| Crystal | Symmetry | System | Theory | Result | experimental value |
|---|---|---|---|---|---|
| Al5P4Sb | I-4 | neutral interstitial P (P_i), supercell of 40 atoms | r2SCAN+rVV10 | calculated widest gap near the Fermi level 0.511 eV; calculated gap between filled and empty levels 0.511 eV | - |
| MnPt2Se6 | - | 2D slab | HSE06 | calculated widest gap near the Fermi level 0.815 eV; calculated gap between filled and empty levels 0.815 eV; largest spin moment on one atom 3.745 μB | - |
| wolframite-type magnesium wolframate | P2/c | - | PBE0 | calculated widest gap near the Fermi level 5.730 eV; calculated gap between filled and empty levels 5.730 eV | band gap 4.95 eV (77 K, excitation threshold of thermally stimulated luminescence) |
| calcium aluminum silicon nitride | P21 | neutral vacancy on the Si sublattice (V_Si), supercell of 36 atoms | HSE06 | calculated widest gap near the Fermi level 2.105 eV; calculated gap between filled and empty levels 1.353 eV; net spin moment of the cell 4 μB; largest spin moment on one atom 0.657 μB | undoped CaAlSiN3 (alloy, Cmc21): band gap 5.0 eV |